Calculated properties

A neutral Zn vacancy (site 3 of 3) in KNaZn$_{3}$O$_{4}$ [No. 8] (27-atom supercell, elemental reference states) was studied in HSE06 (remark: doubtful: it includes the strain energy of another functional's geometry), where its formation energy equals 5.94 eV. Within HSE06, Pt incorporated on the Ir sublattice in rutile-type iridium oxide (site fraction 1/8) is found to have a density of states within about 0.4 eV of the Fermi level of 0.346 states/eV per atom. A neutral Sc vacancy (site 1 of 2) in Sc$_{8}$InS$_{4}$ [No. 87] (supercell of 26 atoms) was studied in r2SCAN+rVV10, where its density of states within about 0.4 eV of the Fermi level equals 0.691 states/eV per atom. Ba2YSnO6 [Fm-3m] was studied in PBEsol, where its density of states within about 0.4 eV of the Fermi level equals 0.778 states/eV per atom, its shear modulus (Hill average) equals 61.14 GPa, its Young's modulus (Hill average) equals 158.0 GPa, its elastic constant C11 equals 250.1 GPa, its elastic constant C12 equals 64.84 GPa and its elastic constant C44 equals 46.01 GPa. The (11-20) surface of SrNiH6 [R-3m] (11.6 Å film) was studied in HSEsol+SOC (remark: doubtful: it includes the strain energy of another functional's geometry), where its surface energy equals 0.64 J/m². rubidium tin trichloride(010) surface [No. 38] (thickness t = 7.6 Å) was studied in HISS (remark: doubtful: the cells may differ in a second way, such as a distortion that only some of them made, so their differences needn't come from the stated change), where its theoretical smallest direct gap equals 3.962 eV. Pt substituting for Ir in MgScIrNi [F-43m] (1 in 8) was studied in r2SCAN+rVV10, where its density of states within about 0.4 eV of the Fermi level equals 0.423 states/eV per atom. A sheet of Ca2SCl2 [R-3m] (3 layers) was studied in sX-LDA, where its theoretical band gap equals 4.44 eV. Within MACE-MPA-0 (machine-learned potential), nickel orthosilicate [No. 227] is found to have a volume of 9.6 Å³ per atom. Experimentally, it has a volume of 9.30 Å³/atom (293 K, diffraction). Within revTPSS, Ta$_{8}$RuAlC$_{6}$ [No. 187] is found to have a formation energy of -0.64 eV per atom. Within DD-PBE0, Pb incorporated on the Li sublattice in LiSc$_{2}$NbO$_{6}$ [No. 146] (site fraction 1/4) is found to have a theoretical widest gap near the Fermi level of 2.338 eV, a theoretical gap between filled and empty levels of 2.104 eV, a net spin moment of the cell of 1 μB and a largest spin moment on one atom of 0.453 μB. Cu$_{7}$Al$_{6}$ [No. 166] was studied in PBEsol, where its density of states within about 0.4 eV of the Fermi level equals 0.291 states/eV per atom. Within HSE06, zirconium(110) surface [No. 225] (thickness t = 14.2 Å) (remark: doubtful: it includes the strain energy of another functional's geometry) is found to have a surface energy of 1.71 J/m². Measurements on Zr (α (hcp), P63/mmc) find a mean surface energy of 1.9 J/m². Within LDA (VWN), Se substituting for N in Ti4N2AsSb [P-6m2] (1 in 8) is found to have a density of states within about 0.4 eV of the Fermi level of 0.536 states/eV per atom. LaRuCoB$_{2}$(100) surface [No. 119] (thickness t = 11.3 Å) was studied in PBEsol, where its density of states within about 0.2 eV of the Fermi level equals 0.541 states/eV per atom. Ni$_{2}$AgCuIn$_{8}$(110) surface [No. 89] (thickness t = 13.9 Å) was studied in PBEsol, where its density of states within about 0.2 eV of the Fermi level equals 0.513 states/eV per atom. Hg2CuTi-type Mn$_{2}$CoGe was studied in r2SCAN, where its density of states within about 0.4 eV of the Fermi level equals 0.568 states/eV per atom, its spin polarisation near the Fermi level equals -35.00 % and its largest spin moment on one atom equals 3.853 μB. Fe$_{3}$Co$_{2}$Pt$_{4}$(100) surface [No. 12] (thickness t = 7.9 Å) was studied in PBEsol+DMFT, where its largest lasting moment of a d shell in the paramagnet equals 2.846 μB and its largest instantaneous moment of a d shell equals 2.980 μB. Mg2Cd3STe4 [Imm2] was studied in PBEsol, where its volume equals 31.5 Å³ per atom. Within LDA, Hf$_{3}$Zr$_{3}$VBi$_{2}$ [No. 157] is found to have a density of states within about 0.4 eV of the Fermi level of 0.847 states/eV per atom. CaMg$_{2}$PBi(11$\bar{2}$0) surface [No. 156] (thickness t = 6.7 Å) was studied in HSE06, where its electron affinity equals 3.47 eV. Within rev-vdW-DF2, TiMo4 [R-3m] is found to have a density of states within about 0.2 eV of the Fermi level of 0.559 states/eV per atom. A neutral O vacancy (site 2 of 3) in gallium oxide [No. 160] (supercell of 35 atoms) was studied in HSE06, where its theoretical widest gap near the Fermi level equals 3.419 eV and its theoretical gap between filled and empty levels equals 3.419 eV. As measured, undoped Ga2O3 (β, monoclinic) has a band gap of 4.8 eV (approximate). Within HISS+SOC, K$_{2}$HOBr(100) surface [No. 11] (thickness t = 12.6 Å) (remark: doubtful: it includes the strain energy of another functional's geometry) is found to have a surface energy of 0.20 J/m².